Calculated properties

Compound & Symmetry & System & Theory & Result & experiment \\
\hline
KYS$_{2}$ & R3m, #160 & - & HSE06 hybrid DFT & volume 26.1 A^3/atom & KYS2 (R-3m): volume 25.54 Å³/atom (293 K, diffraction) \\
NbW3O8 & P1 & - & r2SCAN meta-GGA & crystallographic density D$_{x}$ 9.49 g/cm³; formation energy ΔE$_{cp}$ relative to the most competing phases 37 meV per atom; cohesive energy 6.67 eV/atom; DOS(E$_{F}$) 0.25 per eV per atom & - \\
MoP & P-6m2 & - & DFT (PBE) & volume 14.5 A^3/atom & volume 14.35 Å³/atom (diffraction) \\
Cs$_{3}$SnF$_{5}$ & I4cm, #108 & - & r2SCAN meta-GGA & volume 25.1 A^3/atom & - \\
La4Cr4O11 & Pm & - & r²SCAN+U & maximum on-site magnetic moment 2.62 Bohr magnetons; saturation magnetic polarisation J$_{s}$ 0.00 T; energy gain of the FM state over the most stable alternative spin configuration -146 meV per magnetic atom & - \\
Na$_{5}$LiO$_{3}$ & C2/m, #12 & - & DFT (PBE) & crystallographic density D$_{x}$ 2.28 g/cm³; formation energy ΔE$_{cp}$ relative to the most competing phases 44 meV per atom; cohesive energy 3.08 eV/atom & - \\
Li$_{2}$MnVO$_{4}$ & P2/m, #10 & - & r²SCAN+U & computed E$_{g}$ (direct) 0.15 eV & - \\
SrCd$_{2}$As$_{2}$ & P$\bar{3}$m1, #164 & - & HSE06 hybrid DFT & computed E$_{g}$ (direct) 0.87 eV & - \\
Fe3Ni3Si2 & R3m & - & r2SCAN meta-GGA & ΔE$_{f}$ -0.31 eV/atom & - \\
WO$_{3}$ (tungsten trioxide) & I222, #23 & - & r²SCAN+rVV10 & volume 12.9 A^3/atom & WO3 (P21/c): volume 13.22 Å³/atom (diffraction) \\
La$_{6}$OsInPb & Immm, #71 & - & r2SCAN meta-GGA & computed electronic band gap 0.00 eV & - \\
MnO & I-4m2 & start: HSE06 & spin-polarised G0W0 from HSE06 (with PBE+U's spin-orbit coupling added) & SOC-corrected G₀W₀ bandgap (HSE06 starting point) 2.36 eV; CBM spin splitting (G0W0+SOC, HSE06 starting point) 0.00 eV; separation between the CBM and the lowest empty d state in spin-orbit-corrected one-shot GW starting from HSE06 2.98 eV & - \\